Compound	Symmetry	Case	Functional	Remark	Result	experimental value
W3Ti5C4	R3m, #160	-	PET-MAD-S 1.6 (machine-learned potential)	-	Voigt–Reuss–Hill shear modulus 61.43 GPa; E_VRH 167.0 GPa; elastic stiffness c11 346.6 GPa; elastic stiffness c12 113.5 GPa; elastic stiffness c13 125.5 GPa; elastic stiffness c33 356.4 GPa	-
Mg2PBr	P3m1, #156	(0001) plane strained biaxially by -3.6%, remaining dimensions unchanged	GGA-PBE	without LO-TO splitting	highest Γ-point phonon frequency 353 1/cm	-
Al2Ni	P-3m1, #164	-	AM05	-	electronic density of states near the Fermi level (within about 0.2 eV) 0.422 states/eV per atom	-
Ni8Pb2Sb	P4/mmm	-	GGA-PBE	-	largest local magnetic moment (spin contribution) 0.000 Bohr magnetons	-
Ga4In2Se3S3	-	nanosheet, uniaxial ε = +6% along the shortest lattice translation	GGA-PBEsol	-	length of lattice vector a 3.962 angstrom; unit-cell parameter b 19.14 angstrom; mean nearest-neighbour (NN) spacing 2.416 angstrom; out-of-plane distance between the outermost atoms 4.878 angstrom; maximum first-shell bond length around gallium 2.605 angstrom; resulting in-plane strain in the transverse direction -1.604 %	-
MoWTe4	P-6m2, #187	biaxially strained by -1% in the (0001) plane	HSE06@PBE	-	calculated Eg^dir 1.558 eV	-
NiAs-type ScTe	P63/mmc, #194	-	GGA-PBEsol	-	lowest zone-center optical phonon frequency (negative if imaginary) 120.0 1/cm	-
In4Ga2NAs5	C2	-	PET-OMat-S (machine-learned potential)	-	bulk modulus B 58 GPa	-
Sb4SeTe5	P1, #1	(100) plane strained biaxially by +3%, remaining dimensions unchanged	HSE06@PBE	-	calculated band gap Eg 0.53 eV	-
GaAl5P6	P31m, #157	-	GFN1-xTB (tight binding)	-	lowest zone-center optical phonon frequency (negative if imaginary) 87.67 1/cm	-
Mo3WTe8	Pm, #6	[010] axis strained uniaxially by -1%	GGA-PBE	-	calculated band gap Eg 0.00 eV	-
SnNbS4	P-6m2, #187	-	rVV10	-	lowest zone-center optical phonon frequency (negative if imaginary) -58.59 1/cm	-
InGa3Se2S2	P3m1	-3% uniaxial strain along [1-100]	r2SCAN+D4	-	calculated Eg^dir 1.749 eV	-
ScBi2SbSe2Te4	-	nanosheet	GGA-PBEsol	-	electron affinity 4.37 eV	-
NbSiC2	P63mc, #186	under 20 GPa pressure	GGA-PBEsol	-	average volume per atom 11.2 A^3/atom	-
WS2	P63/mmc, #194	biaxially strained by -1.2% in the (0001) plane	PBE+D3(BJ)	-	average volume per atom 17.1 A^3/atom	unstrained WS2 (P63/mmc): volume = 17.68 Å³/atom (diffraction)
Bi3SbTe6	R3m, #160	-	PET-OMat-S+D3(BJ) (machine-learned potential)	-	average volume per atom 33.4 A^3/atom	-
MgCd2SSe2	Imm2	-3.6% biaxial strain in the (001) plane, other dimensions held	GGA-PBE	-	calculated Eg^dir 1.339 eV	-
rock-salt SnAs	Fm-3m	-	WC	-	electronic density of states near the Fermi level (within about 0.2 eV) 0.310 states/eV per atom; mean Fermi velocity ⟨vF⟩ 15.13 10⁵ m/s	-
Al2GaInSb4	P-42m, #111	-	GGA-PBEsol	-	calculated Eg^dir 0.484 eV	-
ScFeLa2O6	R-3, #148	-	r2SCAN meta-GGA	not the ground state	largest local magnetic moment (spin contribution) 4.116 Bohr magnetons	-
NiPdPtFe	Pmmm, #47	biaxially strained by -2.4% in the (010) plane	WC	-	total magnetic moment per atom 1.17 μB per atom	-
V4Sr8O17	Imm2, #44	-	PBE+U	-	largest local magnetic moment (spin contribution) 1.810 Bohr magnetons	-
Ti3SrBa2O9	P4mm, #99	(001) plane strained biaxially by +1.6%, remaining dimensions unchanged	rigid-ion Morse (force field)	doubtful	E_strained − E_unstrained 6.937 meV per atom; mean biaxial stress (tension positive) 5.290 GPa	-
θ-Al2O3	C2/m, #12	(001) plane strained biaxially by +1.6%, remaining dimensions unchanged	SCAN	-	me* 0.38 m_0	-
lonsdaleite (C)	P63/mmc	-3% biaxial strain in the (10-10) plane	GGA-PBE	-	average volume per atom 5.4 A^3/atom	unstrained C (P63/mmc): volume = 5.56 Å³/atom (diffraction)
ZrTiCa2O6	P4/mmm, #123	-	r2SCAN meta-GGA	-	length of lattice vector a 5.625 angstrom; unit-cell parameter c 4.014 angstrom; mass density 4.121 g cm⁻³; mean nearest-neighbour (NN) spacing 2.127 angstrom	-
Ti2ZrHfO8	Pmm2, #25	-	GGA-PBEsol	-	maximum first-shell bond length around hafnium 2.012 angstrom	-
Te	Pm-3m, #221	biaxially strained by -2.4% in the (001) plane	GGA-PBE	-	average volume per atom 31.7 A^3/atom	unstrained Te (P3121): volume = 34.00 Å³/atom (diffraction)
MgNi3O4	Pm-3n, #223	-	PET-OMat-S (machine-learned potential)	without LO-TO splitting	highest Γ-point phonon frequency 624 1/cm	-
Cs2CuAlI6	Fm-3m	-	r2SCAN meta-GGA	-	E_form -1.13 eV per atom	-
In3Lu	Pm-3m, #221	-	GGA-PBE	-	average volume per atom 24.6 A^3/atom	volume = 23.59 Å³/atom (diffraction)